Simulation summary

Compound & Symmetry & Case & Functional & Remark & Result & measured \\
\hline
NaH₃SeO₅ & Cc & - & r2SCAN meta-GGA & - & shear modulus (Hill average) 12.42 GPa; Young's modulus (Hill average) 32.36 GPa; Poisson's ratio (Hill average) 0.303; longitudinal speed of sound in a polycrystal 4.059 km/s; transverse speed of sound in a polycrystal 2.158 km/s; elastic Debye temperature 317.9 K & - \\
PtNiGeSi & P21/m & - & DFT (PBE) & - & shortest distance between two atoms 2.365 Å & - \\
AlIn₂BO₆ & R32 & - & MACE-MPA-0 (machine-learned potential) & - & volume 11.7 Å³ per atom & - \\
α-HgNa(001) surface & - & 10.7 Å thick & rev-vdW-DF2 & doubtful: it includes the strain energy of another functional's geometry & surface energy 0.33 J/m² & - \\
Al₂Hf₆CN(110) surface & C2/m & 9.5 Å thick & revPBE & - & density of states within about 0.2 eV of the Fermi level 0.820 states/eV per atom & - \\
CuCaP & P6₃/mmc & - & r²SCAN+SOC & doubtful: the average over energy may be far from the value at the Fermi level itself, and can even change the other way & density of states within about 0.4 eV of the Fermi level 0.170 states/eV per atom & - \\
ordered Sn₀.₂₅Si₀.₇₅ & R3m & Ge replacing Si (next to 3 Si and 1 Sn), 1 of 21 replaced & MS2 & doubtful: it includes the strain energy of another functional's geometry & substitution energy -0.14 eV & - \\
BiS2 & C2/m & (001) surface, 22.0 Å film & r2SCAN meta-GGA & - & mean distance to the nearest neighbour 2.409 Å; distance between the film's outermost nuclei 21.91 Å; shortest distance between two atoms 2.056 Å & - \\
LiLaVO4 & P4/nmm & (100) surface, 7.6 Å film & r2SCAN meta-GGA & doubtful: it includes the strain energy of another functional's geometry & surface energy 0.91 J/m² & - \\
ZrHfPb₂O₆ & R3m & - & HSE06@PBE & - & theoretical widest gap near the Fermi level 4.124 eV; theoretical gap between filled and empty levels 4.124 eV & - \\
HfGeTe₄(110) surface & Cmc2₁ & 11.5 Å thick & PBE0@PBE & - & theoretical band gap 1.58 eV & bulk HfGeTe4 (Cmc21): optical gap = 0.6 eV (assuming an indirect gap, at room temperature, from a Tauc plot of absorption) \\
NiAl4 & I4/m & (110) surface, 4.3 Å film & DFT (PBE) & - & surface energy 1.16 J/m² & - \\
Rb₂N₂O₃Se₂S & Pm & - & DFT-LDA & doubtful: it includes the strain energy of another functional's geometry & energy of formation -0.61 eV per atom & - \\
Hg₂CdSeTe₂ & P3m1 & neutral Hg self-interstitial, vs. pure elements, 24 atoms/cell & DFT (PBE) & doubtful: it includes the strain energy of another functional's geometry & defect formation energy 1.76 eV & - \\
Nb3Au & Pm-3n & - & DFT (PBE) & - & volume 17.9 Å³ per atom & volume = 17.56 Å³/atom (diffraction) \\
AlCuNi₂(110) surface & Pmm2 & 4.2 Å thick & DFT (PBE) & - & density of states within about 0.2 eV of the Fermi level 0.713 states/eV per atom & - \\